First-principles data

Experimentally, LaTaO4 (Cmc21) has a = 3.946, b = 14.706, c = 5.664 Å (diffraction, on the paper's own axes).
Q: What does r2SCAN meta-GGA give for lanthanum tantalate (Cmc21) (biaxial ε_∥ = -2.4%, (010) plane)?
A: The lattice constant a is 3.857 Å, the lattice parameter b is 15.10 Å, the unit-cell parameter c is 5.513 Å, the ρ is 7.942 g cm⁻³, the average distance from each atom to its closest neighbor is 2.016 Å and the minimum first-shell coordination distance d_min of O is 1.897 Å.

Q: What does DFT-LDA give for Ti2NbAl5 (Pmmm)?
A: The density of electronic states g(E) within roughly 0.2 eV on either side of the Fermi level is 0.431 states/eV per atom.

Task: estimate the r2SCAN meta-GGA result for D022 VPd3.
Answer: softest optical mode frequency at q = 0 (negative if unstable) 143.0 cm⁻¹

Q: What does r2SCAN meta-GGA give for ordered Zr0.5Ti0.5NiGe2 (P4mm) (at 15 GPa)?
A: The density of electronic states g(E) within roughly 0.2 eV on either side of the Fermi level is 0.620 states/eV per atom.

Q: What does GGA-PBEsol give for Pb2SnSe2Te (P-3m1) (biaxial ε_∥ = +3%, (10-10) plane)?
A: The atomic volume is 30.2 Å³ per atom.

Task: estimate the r2SCAN+D3(BJ) result for Fr2KIBr2 (C2/m).
Answer: m_e* 0.35 m_0

Task: estimate the GGA-PBEsol result for InAl3P3Bi (P3m1) (at 3 GPa).
Answer: atomic volume 23.1 Å³ per atom

Q: What does TPSS give for MoPt2Au (P4/mmm) (at the lattice parameters of MoPt2Cu)?
A: The density of electronic states g(E) within roughly 0.2 eV on either side of the Fermi level is 0.519 states/eV per atom and the Fermi velocity averaged over the Fermi surface is 5.377 10⁵ m/s.

Q: What does GGA-PBEsol give for ZrMoTi2Si4 (Pm)?
A: The θ_D from elastic constants is 561.4 K.

Task: estimate the GGA-PBEsol result for Mg2ZnIn2Se6 (P1).
Answer: average distance d_avg from Mg to the 4 nearest atoms 2.574 Å

Task: estimate the SevenNet-l3i5 (machine-learned potential) result for ordered Ba0.5Ca0.5AuAg (P-3m1).
Answer: softest optical mode frequency at q = 0 (negative if unstable) 40.10 cm⁻¹

Task: estimate the PET-OMat-S (machine-learned potential) result for BeCu2SnTe4 (I-4).
Answer: atomic volume 27.6 Å³ per atom

Task: estimate the GGA-PBEsol result for Pd3Al (P63/mmc).
Answer: E_f -0.62 eV per atom

Task: estimate the r2SCAN meta-GGA result for Sc3AlAsS3 (Immm).
Answer: ρ 3.755 g cm⁻³, average distance from each atom to its closest neighbor 2.605 Å, lattice constant a 5.209 Å, lattice parameter b 5.308 Å, unit-cell parameter c 10.65 Å and average distance d_avg from Sc to the 6 nearest atoms 2.647 Å

Q: What does PET-OMat-S (machine-learned potential) give for BaCa2FeO5 (Immm)?
A: The Voigt–Reuss–Hill shear modulus is 51.14 GPa, the E_VRH is 131.5 GPa, the highest zone-center phonon frequency of the computed cell is 590.9 cm⁻¹, the isotropic Poisson ratio (VRH) is 0.285, the polycrystalline longitudinal elastic wave velocity v_l is 6.038 km s⁻¹ and the transverse sound velocity v_t of the polycrystalline aggregate is 3.309 km s⁻¹.

Q: What does HSE06 hybrid DFT give for Ti2MoNi (P4/mmm)?
A: The atomic volume is 14.5 Å³ per atom.

Q: What does DFT-LDA give for Mg2AlTaO6 (Fm-3m)?
A: The m_e* is 0.31 m_0.

Task: estimate the r2SCAN meta-GGA result for FePtNi10 (C2/m).
Answer: magnetic moment 0.91 μB/atom

Task: estimate the r2SCAN meta-GGA result for C49 titanium disilicide (Cmcm) (remark: without LO-TO splitting).
Answer: ω_max(Γ) 475 cm⁻¹

Task: estimate the r2SCAN meta-GGA result for ordered Cs0.5Rb0.5ZnBi (P-3m1).
Answer: ρ 5.620 g cm⁻³, average distance from each atom to its closest neighbor 3.148 Å, lattice constant a 4.714 Å, unit-cell parameter c 11.78 Å and mean distance d_avg of the 3 nearest atoms from the Bi site 2.722 Å

Q: What does BEEF-vdW give for VTaCB (P-6m2)?
A: The basal-plane resistivity scaling figure of merit (ρ_0λ) is 20.76 10⁻¹⁶ Ω m² and the c-axis resistivity scaling figure of merit (ρ_0λ) is 10.75 10⁻¹⁶ Ω m².

Q: What does GGA-PBEsol give for TiTaNbAl9 (Fmm2)?
A: The atomic volume is 15.6 Å³ per atom.

Task: estimate the r2SCAN meta-GGA result for Be2Al2Si2P5N (P1).
Answer: average distance d_avg from P to the 4 nearest atoms 2.251 Å

Q: What does r2SCAN meta-GGA give for Sn3Mg3Se5Te (P3m1) (remark: doubtful)?
A: The directional harmonic mean hole mass ⟨1/m_h*⟩⁻¹ is 1.368 m_0.

Q: What does HSE06 hybrid DFT give for Ni4BC (P4/mmm)?
A: The density of electronic states g(E) within roughly 0.2 eV on either side of the Fermi level is 0.155 states/eV per atom.

Task: estimate the r2SCAN+D3(BJ) result for Ti2SnS2Se4 (P3m1) (remark: without LO-TO splitting).
Answer: ω_max(Γ) 353 cm⁻¹

Task: estimate the rSCAN result for Mo3Ta2NbC6 (P-3m1).
Answer: E_f -0.33 eV per atom

Q: What does GGA-PBEsol give for Cd5Se3Te2 (Imm2) (-0.8% biaxial strain in the (010) plane) (remark: without LO-TO splitting)?
A: The ω_max(Γ) is 190 cm⁻¹.

Task: estimate the HSE06 hybrid DFT result for CdPbSe2 (Pmc21) (remark: without LO-TO splitting).
Answer: ω_max(Γ) 189 cm⁻¹

Q: What does v2-sregTM give for Ca6SnPbNF (F-43m)?
A: The calculated smallest direct gap is 0.244 eV.

Q: What does PET-OMAD-S (machine-learned potential) give for ZnInGaTe4 (I-4)?
A: The Voigt–Reuss–Hill shear modulus is 19.35 GPa, the E_VRH is 49.14 GPa, the c11 is 54.37 GPa, the c12 is 31.51 GPa, the c13 is 25.49 GPa and the c33 is 48.25 GPa.

Q: What does optB88-vdW give for VMnCd (I4mm)?
A: The E_f is 0.11 eV per atom.